K3VS4 in Pnma | r2SCAN+rVV10 | theoretical density: 2.29 g/cc | energy relative to competing phases: -75 meV per atom | cohesive energy: 3.89 eV/atom
Sr3OI3Br in P-1, temperature: 300 | r2SCAN+rVV10 | maximum directional lattice thermal conductivity at 300 K from the Boltzmann transport equation with r2SCAN: 0.62 W/(m K) | mean κ_lat at 300 K with no phonon–isotope scattering (r2SCAN phonon BTE): 0.52 W/(m K) | four-phonon (4ph) share of scattering among the phonons responsible for heat transport at 300 K from the Peierls–Boltzmann equation in r2SCAN: 11 % | Λ at κ_cum/κ_L = 0.5 (r2SCAN phonon BTE, 300 K): 8.1 nm
La2Ir3Be in R-3m | PBE | atomic volume: 18.3 Å3/atom
Cu3Sn4Te2I7 in P3m1 | HSE06+D3 | computed band gap: 0.79 eV
Rb2Hg3Sn2F12 in R-3 | r2SCAN+rVV10 with independent particles and HSE06's gap, at 589 nm | birefringence at 589 nm (if below the direct band gap): 0.620 | real part of the refractive index at 589 nm (provided the direct gap exceeds the photon energy): 1.91
OsB2 (osmium diboride) in R-3m | r²SCAN | atomic volume: 9.0 Å3/atom; vs experimental value: OsB2 (Pmmn): volume = 9.14 Å³/atom (diffraction)
BaIn6 in R-3m | r²SCAN | magnetic moment: 0.00 μB per atom
SbAs3S6 in Pc, gap: HSE06, wavelength: 589, thickness: 500 | r2SCAN+rVV10 | computed Kane energy E_P of the lowest direct interband transition: 0.00 eV
BaRe2O8 (barium perrhenate) in I-4m2 | r²SCAN | atomic volume: 20.8 Å3/atom
Sr3Al2Si4 in P-3m1 | PBEsol | logarithmic average phonon frequency ω_log: 15.3 meV | London penetration depth λ_L in the clean limit: 68 nm | ξ_0 (clean limit): 153 nm | relative spread of the superconducting gap Δ_k across the Fermi surface: 93 % | λ⟨ω²⟩: 266 meV²
Cs5Au2Cl3 in P2/m | r2SCAN+rVV10 | magnetic moment: 0.00 μB per atom
KLi2SbS4 in I-42m | r²SCAN | electronic dielectric permittivity ε_el (r2SCAN meta-GGA): 4.12
Sr(N3)2 in R-3m | r²SCAN | high-frequency dielectric constant: 2.74 | lowest optical phonon frequency at Γ: 84 1/cm | frequency of the highest optical mode at the Γ point (LO–TO splitting included): 2281 1/cm
Ca3PbSn2 in Cmcm | r2SCAN, for the best-conducting or the mean polarisation (remark: above a zero of ε1 at 0.77 eV that is too damped to count) | energy of the lowest-lying plasmon mode for the most conducting or the mean polarization: 11.73 eV
HfNI (hafnium nitride iodide) in Pmmn | rev-vdW-DF2 | atomic volume: 23.9 Å3/atom
MgRu4Si3 in P4/mmm | r²SCAN | atomic volume: 12.7 Å3/atom